Computed values

We ran GGA-PBEsol on TaNbCN (space group Pmm2, #25) (-2% uniaxial strain along [010]) and found that its DOS near E_F (about ±0.2 eV) is 0.511 states/eV per atom.
When Zn₆CN₂Te (space group Pmn2₁, #31) (+1.2% biaxial strain in the (100) plane) is calculated with PET-MAD-S 1.6 (machine-learned potential), the strain-induced change in total energy is 1.162 meV atom⁻¹ and the mean in-plane stress (negative in compression) is 0.895 GPa.
When PdNiGeSi (space group P21/m) is calculated with GGA-PBE, the volume is 14.5 Å³ per atom.
When cadmium ferrite (space group I4₁/amd, #141) (-1% biaxial strain in the (001) plane) is calculated with GGA-PBEsol, the calculated bandgap energy is 0.00 eV. As measured, CdFe2O4 (Fd-3m) has a band gap of 2.3 eV (n-type).
We ran GGA-PBE on tungsten iron carbide (W₃Fe₂C) (space group P4₁32, #213) and found that its volume is 12.8 Å³ per atom.
We ran GGA-PBEsol on B20 MnSi (space group P213) (+1% biaxial strain in the (001) plane) and found that its DOS near E_F (about ±0.2 eV) is 0.668 states/eV per atom, its spin polarization near E_F is -47.92 % and its largest atomic spin magnetic moment is 1.032 μ_B. In the lab, unstrained MnSi (cubic B20, P213) shows an ordered moment of 0.4 μB (for Mn, helimagnetic ordered state).
When cesium iodide (space group Fm3̄m, #225) (+1.5% biaxial strain in the (001) plane) is calculated with PBE+D3(BJ), the strain-induced change in total energy is 2.121 meV atom⁻¹ and the mean in-plane stress (negative in compression) is 0.375 GPa.
When yttrium niobate (space group I4̄m2, #119) (at 12 GPa) is calculated with HSE06@PBE, the calculated minimum direct band gap is 4.419 eV. In the lab, YNbO4 (monoclinic fergusonite, C2/c) at ambient pressure shows a band gap of 4.55 eV (powder, UV-vis diffuse reflectance).